First-principles data

Task: estimate the PBE0 result for sphalerite (zinc monosulfide).
Answer: second-order elastic constant C33 104 GPa, second-order elastic constant C44 48.8 GPa and second-order elastic constant C66 48.8 GPa
In the lab, it shows a C44 of 43.6 GPa (cubic, single crystal).

Q: What does HISS give for zinc-blende aluminum monophosphide (geometry optimized with r2SCAN)?
A: The calculated direct band gap is 4.72 eV.
In experiments on it, the smallest direct gap is 3.63 eV (zincblende, 4 K, optical).

Q: What does rVV10 give for calcite-type vanadium(III) borate [No. 167]?
A: The ΔHf is -2.5 eV/atom.

Q: What does r²SCAN0 give for B2 YMg [Pm-3m]?
A: The ΔHf is -0.1 eV/atom.
Experiment gives it a formation enthalpy of -25.2 kJ/mol, or -0.1306 eV/atom (powder).

Q: What does r²SCAN+D3 give for tetragonal BaC2 [I4/mmm]?
A: The lattice constant a is 4.356 angstrom and the lattice parameter c is 7.225 angstrom.
In the lab, it shows a = 4.4, c = 7.06 Å (C11 type).

Q: What does BEEF-vdW give for C15 HfV₂?
A: The ΔHf is 0.0 eV/atom.

Task: estimate the revPBE+D3 result for europium hexaboride [No. 221].
Answer: second-order elastic constant C33 458 GPa, second-order elastic constant C44 66.7 GPa and second-order elastic constant C66 66.7 GPa
When it is measured, the C44 is 60 GPa (single crystal, 200 K, ultrasonic).

Q: What does B3LYP give for beta-Ga2Se3 [Cc]?
A: The volume is 27 Å^3/atom.
Experimentally, Ga2Se3 (Cc) has a volume of 24.56 Å³/atom (diffraction).

Task: estimate the rev-vdW-DF2 result for beta-lithium aluminide [No. 227].
Answer: ΔHf -0.2 eV/atom
When LiAl (Fd-3m) is measured, the formation enthalpy is -48.6 kJ/mol, or -0.252 eV/atom (experimental value quoted from Barin's thermochemical tables).

Q: What does HSE give for normal spinel magnesium aluminium oxide?
A: The highest zone-center phonon frequency with LO-TO splitting is 859 cm⁻¹.

Task: estimate the PBE+D3 result for AlC₃Ta₄ [No. 194].
Answer: volume 13 Å^3/atom
In experiments on it, the volume is 12.64 Å³/atom (293 K, diffraction).

Q: What does rev-vdW-DF2 give for CeB6 [Pm-3m]?
A: The lattice constant a is 4.107 angstrom.
Measurements on it find a = 4.129 Å (cubic).

Q: What does G₀W₀@HSE06 give for Cl₃HgTl [No. 62] (geometry from r2SCAN plus rVV10 nonlocal correlation)?
A: The calculated direct band gap is 4.62 eV.
Experimentally, Cl3HgTl (Pnma) has a band gap of 2.74 eV (single crystal, 292 K, optical absorption edge).

Task: estimate the r²SCAN+rVV10 result for barium nickel tetrafluoride [No. 36].
Answer: volume 14 Å^3/atom
When BaNiF4 (Cmc21) is measured, the volume is 14.59 Å³/atom (296 K, diffraction).

Task: estimate the B3LYP result for Ag₂RbS₄Sb [No. 154] (geometry from r2SCAN plus rVV10 nonlocal correlation).
Answer: calculated E_gap 2.0 eV

Task: estimate the optB88-vdW result for Heusler GaNi₂Ti.
Answer: lattice constant a 5.883 angstrom
In the lab, GaNi2Ti (Fm-3m) shows a = 5.88 Å (diffraction).

Q: What does OFR2 give for half-Heusler NiSbTi?
A: The volume is 17 Å^3/atom.
Measurements on it find a volume of 16.92 Å³/atom (diffraction).

Q: What does r²SCAN+D4 give for Fe3Si [Fm-3m]?
A: The magnetic moment is 1.6 μ_B/atom.
In experiments on it, the saturation moment per atom is 1.2 μB (DO3, extrapolated to 0 K).

Task: estimate the RPBE result for NdScO3 [Pnma].
Answer: G_iso 76.4 GPa, isotropic Young's modulus 195 GPa, isotropic Poisson's ratio 0.277, second-order elastic constant C11 256 GPa, second-order elastic constant C12 98.6 GPa and second-order elastic constant C13 104 GPa

Task: estimate the PBE0 result for cadmium(II) telluride (geometry from r2SCAN plus rVV10 nonlocal correlation).
Answer: calculated E_gap 2.2 eV
Measurements on it find a band gap of 1.5 eV (bulk).

Task: estimate the r²SCAN0 result for plumbous oxide [No. 129].
Answer: static dielectric constant κ 14
Experiment gives it a static permittivity of 25.9 (tetragonal).

Q: What does PBE0 give for CsGdHgSe3 [Cmcm]?
A: The lattice constant a is 4.320 angstrom, the unit-cell edge length b is 16.185 angstrom and the lattice parameter c is 11.212 angstrom.
Experiment gives CsGdHgSe3 (Cmcm) a = 4.238, b = 15.73, c = 11.011 Å (153 K, diffraction, on the paper's own axes).

Task: estimate the GGA-PBEsol result for Ba₃Er₂P₄S₁₆ [No. 60].
Answer: ΔHf -1.2 eV/atom

Task: estimate the vdW-DF3-opt2 result for zircon-type scandium(III) phosphate.
Answer: ΔHf -3.1 eV/atom

Q: What does PBE+D3 give for euclase (AlBeHO₅Si)?
A: The G_iso is 93.0 GPa, the isotropic Young's modulus is 230 GPa, the isotropic Poisson's ratio is 0.238, the second-order elastic constant C11 is 274 GPa, the second-order elastic constant C12 is 81.4 GPa and the second-order elastic constant C13 is 97.4 GPa.

Q: What does optB86b-vdW give for chalcocyanite (cupric sulfate)?
A: The lattice constant a is 8.438 angstrom, the unit-cell edge length b is 6.663 angstrom and the lattice parameter c is 4.889 angstrom.
As measured, it has a = 8.396, b = 6.676, c = 4.827 Å (single crystal, 100 K, single-crystal X-ray diffraction, on the paper's own axes).

Q: What does GGA-PBEsol give for chromic sulphate [No. 148]?
A: The lattice constant a is 8.129 angstrom.
As measured, it has a = 8.132, c = 21.943 Å (hexagonal).

Task: estimate the PBE0 result for Co3Sn2S2 [R-3m].
Answer: volume 16 Å^3/atom
As measured, it has a volume of 15.54 Å³/atom (diffraction).

Q: What does mTASK give for SrSeO4 [P21/c] (on the r2SCAN structure)?
A: The calculated direct band gap is 6.36 eV.

Task: estimate the LAK result for Ba₃GeS₅ [No. 62].
Answer: lattice constant a 12.251 angstrom, unit-cell edge length b 9.656 angstrom and lattice parameter c 8.803 angstrom
In the lab, it shows a = 12.053, b = 9.55, c = 8.598 Å (296 K, diffraction, on the paper's own axes).

Task: estimate the RPBE result for hcp thulium [No. 194].
Answer: lattice constant a 3.610 angstrom and lattice parameter c 5.615 angstrom
As measured, Tm (P63/mmc) has a = 3.54 Å (hexagonal).

Task: estimate the vdW-DF2 result for alpha-diarsenic tritelluride [No. 12].
Answer: ΔHf 0.0 eV/atom
As measured, it has a formation enthalpy of -9 kcal/mol (298 K).